Computed values

At the MS2 level, SrO2 (space group Immm) (on the lattice of CaO2) shows a calculated Eg (direct) of 2.843 eV.
At the PBEsol level, Al1 Bi1 Li1 O6 Sc1 (space group R3) (-3% uniaxial strain along [1-100]) shows a calculated Eg (direct) of 1.353 eV.
At the evGW@r²SCAN level, SiBr2Cl (space group C2/m) (at 1.5 GPa) shows a calculated Eg (direct) of 7.468 eV.
According to PBE0, hafnium orthosilicate (space group I41/amd) (at 20 GPa) has a calculated Eg (direct) of 9.021 eV.
According to HSE06+D3(BJ), Bi2 S1 Sb2 Se1 Te4 (space group Cm) (+1% uniaxial strain along [001]) has a calculated Eg (direct) of 0.773 eV.
At the TPSSh level, Ag1 Sc1 Se2 (space group P3m1) (on the lattice of ScAgS2) shows a calculated Eg (direct) of 2.071 eV.
At the LDA level, Al1 Ga2 In1 S6 (space group Cm) shows a calculated Eg (direct) of 0.968 eV.
At the LDA level, NaBrF2 (space group P63/mmc) (at 16 GPa) shows a calculated Eg (direct) of 0.364 eV.
According to HSE06, AlBN2 (space group Cm) (-0.75% biaxial strain in the (001) plane) has a calculated Eg (direct) of 4.812 eV.
At the HSE06+D3(BJ) level, In2 S1 Se5 Y2 (space group Cm) (-4.5% uniaxial strain along [001]) shows a calculated Eg (direct) of 1.344 eV, a strain energy Es of 9.368 meV/atom and an axial stress under uniaxial loading (tensile positive) of -2.203 GPa.
According to GW (G0W0@r²SCAN), Ag2 S2 Sr1 (space group P-3m1) has a calculated Eg (direct) of 1.861 eV.
At the HSE06 level, Al5 As3 In1 P3 (space group P3m1) shows a calculated Eg (direct) of 2.010 eV.
According to HSE06, Ga2 Mg1 N4 Pb1 (space group I-42m) has a calculated Eg (direct) of 1.591 eV.
At the GLLB-SC level, silver aluminum diselenide (space group P3m1) (+1% uniaxial strain along [1-100]) shows a calculated Eg (direct) of 2.037 eV. In the lab, unstrained AgAlSe2 (chalcopyrite, I-42d) shows a band gap of 2.55 eV.
At the HSE06 level, Br1 Ca4 H1 N2 (space group R-3m) shows a calculated Eg (direct) of 3.251 eV.
At the HSE06 level, Ge1 Mg1 O8 P2 (space group C2/m) (-1% uniaxial strain along [001]) shows a calculated Eg (direct) of 5.628 eV.
At the HSE06 level, KBaAs (space group P63/mmc) shows a calculated Eg (direct) of 1.154 eV.
According to PBE0, zinc silicon nitride (space group R3m) (at 10 GPa) has a calculated Eg (direct) of 3.081 eV.
At the HSE06 level, TiZrSnSe6 (space group R3) (on the lattice of HfZrSnSe6) shows a calculated Eg (direct) of 1.040 eV.
According to HLE17, F6 Hg1 Li2 Mg1 (space group R3) (+1% uniaxial strain along [0001]) has a calculated Eg (direct) of 4.500 eV.
According to r2SCAN, CaZrH6 (space group Fm-3m) has a calculated Eg (direct) of 2.713 eV.
According to evGW0@r²SCAN, AgInS2 (space group P-4m2) has a calculated Eg (direct) of 1.282 eV. Experimentally, AgInS2 (tetragonal chalcopyrite, I-42d) has a band gap of 1.87 eV.
According to r²SCAN0, Ga5 In1 Sb6 (space group R3) (-2% biaxial strain in the (0001) plane) has a calculated Eg (direct) of 1.496 eV.
At the HSE06 level, As1 Ba1 Na1 (space group F-43m) shows a calculated Eg (direct) of 2.179 eV.
At the HSE06 level, Cl4 F2 Ge1 K2 (space group I4/mmm) shows a calculated Eg (direct) of 4.562 eV.
At the HSE06 level, Cl3 Li6 N1 (space group P-3m1) shows a calculated Eg (direct) of 3.335 eV.
At the HSE06 level, Al3 Ga2 In1 Sb6 (space group P3m1) shows a calculated Eg (direct) of 0.622 eV and a directionally averaged hole effective mass (harmonic mean) of 0.178 m0.
At the GW (G0W0@r²SCAN) level, BaGeAs2O8 (space group C2/m) (-3% biaxial strain in the (001) plane, other dimensions held) shows a calculated Eg (direct) of 6.191 eV.
At the GW (G0W0@HSE06) level, trigonal elemental selenium (space group P3121) (+2.25% shear strain between [0001] and [1-100]) shows a calculated Eg (direct) of 2.030 eV. In the lab, unstrained Se (P3221) shows a smallest direct gap of 1.95 eV (at an unstated temperature).
According to LAK, ordered Si0.5Sn0.5 (space group P63mc) (-1% biaxial strain in the (0001) plane) has a calculated Eg (direct) of 1.213 eV.
According to HSE06, S1 Sc2 Se3 Tl2 (space group P3m1) has a calculated Eg (direct) of 2.219 eV.
At the optB88-vdW level, Cl4 Cs2 Mg1 (space group I4/mmm) shows a calculated Eg (direct) of 5.046 eV.